DFT results

DD-r2SCANH predicts that KGeH3 (R3m) has a calculated electronic band gap of 3.11 eV.

GLLB-SC gives SrMg2P2 (P-3m1) (+1.6% uniaxial strain along [0001]) a calculated electronic band gap of 2.96 eV.

HSE06 gives LiMgH3 (R3c) (+0.75% [11-20]/[1-100] shear strain) a calculated electronic band gap of 5.13 eV.

HSE06 predicts that Sr2AlBiO6 (I4/m) has a calculated electronic band gap of 2.49 eV.

HSE06 gives VB4 (Immm) a calculated electronic band gap of 0.00 eV.

HSE06 predicts that CuAl3As2Te2 (P-4m2) has a calculated electronic band gap of 1.62 eV.

HSE06 predicts that Ti3TaNi2 (Fmm2) has a calculated electronic band gap of 0.00 eV.

HSE06 gives AuSnSb (Pmn21) (with the lattice vectors of NiSnSb) a calculated electronic band gap of 0.00 eV.

r²SCAN predicts that AgIn3Sb2Te2 (P-4m2) (+1% biaxial strain in the (001) plane) (remark: doubtful: the gap is so narrow that the bands may be crossed or inverted) has a calculated electronic band gap of 0.03 eV.

HSE06 predicts that Zn2Cd2SSe2Te (Amm2) has a calculated electronic band gap of 1.36 eV.

r²SCAN gives Ru4GeSi3 (R3) (at 8 GPa) a calculated electronic band gap of 0.25 eV.

sX-LDA gives InAl3B2As6 (P3m1) a calculated electronic band gap of 0.00 eV.

sX-LDA predicts that Na2ScO6Cl (R-3) has a calculated electronic band gap of 3.96 eV.

GW (G₀W₀@HSE06) gives ScGa2Al2N5 (R3m) ((0001) biaxial strain, ε = +0.5%) a calculated electronic band gap of 4.10 eV.

r2SCAN50 gives AgAlTe2O8 (C2/m) a calculated electronic band gap of 6.31 eV.

HSE12s gives ZrCu2Ga (P4/mmm) a calculated electronic band gap of 0.00 eV.

HSEsol+SOC gives Hf2V3Ag (R-3m) a calculated electronic band gap of 0.00 eV.

HSE06 gives SrMgPd6 (P4/mmm) a calculated electronic band gap of 0.00 eV.

In the lab, unstrained CdZnSe2 (alloy, F-43m) shows a band gap of 2.1 eV (experimental value quoted from Adachi's 2009 compilation). LDA gives CdZnSe2 (P-4m2) ((001) biaxial strain, ε = +1%) a calculated electronic band gap of 0.71 eV.

HSEsol gives Hf2CSe (R-3m) a calculated electronic band gap of 0.00 eV.

As measured, ZnS (F-43m) has a band gap of 3.8 eV (cubic, single crystal). HSE06 predicts that zinc-blende ZnS has a calculated electronic band gap of 3.39 eV.

GGA-PBEsol gives Pd3ZnO6 (Cmmm) a calculated electronic band gap of 0.16 eV.

Measurements on SiTe (amorphous) find an optical gap of 1.24 eV (mobility edge to mobility edge transition, pump-probe reflectivity). MN12-SX predicts that SiTe (Cmc21) has a calculated electronic band gap of 1.09 eV.

HSE12 gives AgCuZnSiSe4 (I-4) (-1% biaxial strain in the (100) plane) a calculated electronic band gap of 1.80 eV.

Experiment gives unstrained AlN (wurtzite, P63mc) a band gap of 6.2 eV (298 K). HSE06 predicts that AlN (+3% [1-100]/[11-20] shear strain) has a calculated electronic band gap of 5.61 eV.

HISS gives HfSnS2Te2 (P3m1) a calculated electronic band gap of 0.00 eV.

GGA-PBEsol gives HgZn4SeTe4 (Cm) a calculated electronic band gap of 0.44 eV.

HISS+SOC predicts that CuHg2GaSe4 (I-4) (+1.5% [110]/[001] shear strain) has a calculated electronic band gap of 0.84 eV.

In the lab, LiTaO3 (R3c) shows a band gap of 4.5 eV (UV absorption edge). DD-r2SCANH predicts that LiTaO3 (P-1) has a calculated electronic band gap of 7.21 eV.

In experiments on CdAg (Pm-3m), the band gap is 0 eV (metallic, no gap). HSE12s gives CdAg (I41/amd) a calculated electronic band gap of 0.00 eV.

HISS gives FrRbAg2Te2 (P-3m1) (at 4.5 GPa) a calculated electronic band gap of 1.94 eV.

DD-RSH-CAM gives CsKNa2Te2 (P4mm) ((110) biaxial strain, ε = +1.2%) a calculated electronic band gap of 3.43 eV.